L10 NiFe (P4/mmm) / WC / density of states within about 0.2 eV of the Fermi energy 0.635 states/eV per atom / average band velocity magnitude at EF 4.575 10⁵ m/s / spin polarisation near the Fermi level -26.77 % / maximum local spin moment 2.549 μB [experimental value: NiFe (alloy, Fm-3m): ordered moment = 2.6 μB (for Fe, neutron diffuse scattering)]
Al2Ga3InP6 (#6) / WC / calculated E_gap 1.43 eV
trichromium silicide (#223) / PET-OMat-S (machine-learned potential) / cell volume per atom 11.5 Å^3/atom [experimental value: volume = 11.81 Å³/atom (diffraction)]
L21 SnFeRu2, +1.2% biaxial strain in the (001) plane / PBEsol / cell volume per atom 14.7 Å^3/atom [experimental value: unstrained SnFeRu2 (Fm-3m): volume = 14.91 Å³/atom (diffraction)]
cubic cesium silver indium chloride / PBEsol (remark: without LO-TO splitting) / highest optical phonon frequency at Γ 276 cm-1 [experimental value: highest zone-centre phonon = 298 cm⁻¹ (powder, Raman spectroscopy)]
Ti2PbBaO6 (#123), on the lattice of BaPbSn2O6 / PBEsol (remark: doubtful) / electron effective mass 0.69 m_e
Sc2In3Al3N8 (Cmm2) / LDA (remark: without LO-TO splitting) / highest optical phonon frequency at Γ 708 cm-1
Ga2In6Se5S3 (#6), -1.6% biaxial strain in the (001) plane / PBE+D3(BJ) / longest center-to-vertex distance in the In coordination polyhedron 2.772 Å / relative change in the (001) interplanar spacing 0.993 %
GeSiC2 (#186) / PET-MAD-S 1.6 (machine-learned potential) / cell volume per atom 11.1 Å^3/atom
titanium phosphide (#194) / AM05 / density of states within about 0.4 eV of the Fermi energy 0.855 states/eV per atom / maximum local spin moment 0.001 μB
Co2BaNaF7 (#74) / r2SCAN / total magnetic moment per atom 0.00 μ_B/atom
wurtzite indium antimonide / r2SCAN (remark: without LO-TO splitting) / highest optical phonon frequency at Γ 175 cm-1 [experimental value: InSb (zinc blende, F-43m): highest zone-centre phonon = 180 cm⁻¹ (Raman spectroscopy)]